Computed values

Nb$_{2}$Cr$_{3}$ [I4/mmm, #139] | PBEsol | volume per atom: 13.7 Å³ per atom
C$_{26}$H$_{34}$N$_{4}$ [P-1, #2], under 1 GPa pressure | HSE06+D3 | length of lattice vector a: 5.078 angstrom | b-axis lattice constant: 8.021 angstrom | c-axis lattice parameter: 12.08 angstrom | mass density: 1.382 g/cm³ | mean nearest-neighbour distance: 1.142 angstrom | shortest H nearest-neighbour distance: 1.078 angstrom
RaSrSTe [P2$_{1}$/m, #11], Pm ordering, 50% unlike pairs | OFR2 (remark: doubtful: it includes the strain energy of another functional's geometry) | total-energy difference E − E(ordered R3m): -2.554 meV/atom
Ca$_{3}$NiMnO$_{6}$ [R-3c, #167], -2.4% (11-20) biaxial strain | PBEsol (remark: not the ground state) | net magnetic moment μ: 0.45 μ_B/atom
Ga$_{2}$SiGeO$_{6}$ [P31m, #157], under 12 GPa pressure | HSE06 | length of lattice vector a: 4.815 angstrom | c-axis lattice parameter: 5.561 angstrom | mass density: 4.999 g/cm³ | mean nearest-neighbour distance: 1.742 angstrom | shortest O nearest-neighbour distance: 1.627 angstrom | longest O–neighbour distance in the first coordination sphere: 1.913 angstrom
high-pressure clinoenstatite (magnesium metasilicate) | WC | m$_{e}$*: 0.41 m0
Ni$_{2}$In$_{3}$ [P-3m1, #164] | MACE-MPA-0 (machine-learned potential) | volume per atom: 18.3 Å³ per atom; vs experimental value: volume = 17.65 Å³/atom (diffraction)
CsRbCaFeH$_{6}$ [P3m1, #156] | PBEsol+DMFT | max. long-lived d moment (PM state): 0.000 μ_B | maximum equal-time d-shell moment: 1.254 μ_B
HfSn$_{3}$O$_{8}$ [P2, #3], under 12 GPa pressure | r2SCAN | volume per atom: 11.3 Å³ per atom
CO2 [P42/mnm], at 0.5 GPa | rVV10 (remark: doubtful: two programs disagree under rVV10) | volume per atom: 13.4 Å³ per atom; vs experimental value: CO2 (Pa-3) at ambient pressure: volume = 14.82 Å³/atom (150 K, diffraction)
Mn3Si [Pm-3n], at 8 GPa | r2SCAN | calculated energy gap: 0.00 eV; vs experimental value: Mn3Si (Fm-3m) at ambient pressure: band gap = 0 eV (metallic, no gap)
ordered GaAs$_{0.2}$Sb$_{0.8}$ [I-4, #82], lattice fixed to that of In$_{5}$AsSb$_{4}$ | PBEsol | C$_{44}$: 25.47 GPa | ν (Hill average): 0.046 | v$_{L}$ (polycrystal): 3.246 km s⁻¹ | S-wave velocity of the polycrystalline material: 2.239 km s⁻¹ | Debye temperature from elastic constants: 225.5 K
B$_{5}$SbAs$_{4}$ [R3m, #160] | r2SCAN | harmonic mean of the directional hole effective masses: 0.263 m0
Zr2Nb2Ge3 [C2/m], +2.25% biaxial strain in the (001) plane | r2SCAN+SOC | density of states N(E) averaged over approximately E$_{F}$ ± 0.2 eV: 0.416 states/eV per atom
Au$_{2}$ZnGa$_{3}$ [P-4m2, #115] | optB88-vdW | density of states N(E) averaged over approximately E$_{F}$ ± 0.4 eV: 0.322 states/eV per atom
MoAg4 [I4/mmm] | r2SCAN | density of states N(E) averaged over approximately E$_{F}$ ± 0.2 eV: 0.392 states/eV per atom